First-principles data

## CuAsSe2 (I-42d, tetragonal)
PET-OMAD-S (machine-learned potential) results
volume: 23.7 A^3/atom

## PbGe4S5 (I4/mmm, tetragonal)
PET-MAD-S 1.6 (machine-learned potential) results
remark: without LO-TO splitting
highest Γ-point phonon frequency: 312 cm^-1

## cubic perovskite RbMnF3, -4.5% biaxial strain in the (001) plane
GGA-PBEsol results
remark: doubtful
harmonic average of the effective mass of holes over crystal directions: 2.325 mₑ
strain energy: 30.70 meV atom⁻¹

## Zn3InAlO6 (R3m, rhombohedral), at 2.5 GPa
PET-OMat-S (machine-learned potential) results
volume: 12.2 A^3/atom

## Bi2O3 (P-3m1)
r²SCAN results
volume: 15.4 A^3/atom
experiment: Bi2O3 (P-421c): volume = 16.91 Å³/atom (diffraction)

## Sr3Hf2ZrO9 (P4/mmm), -1.5% biaxial strain in the (001) plane
SevenNet-l3i5 (machine-learned potential) results
strain energy: 7.870 meV atom⁻¹
mean in-plane stress (negative in compression): -6.031 GPa

## LaBi (Fm-3m)
LDA results
density of states within about 0.2 eV of the Fermi energy: 0.149 states/eV per atom

## SiSn (Fm-3m, cubic)
r²SCAN results
volume: 22.2 A^3/atom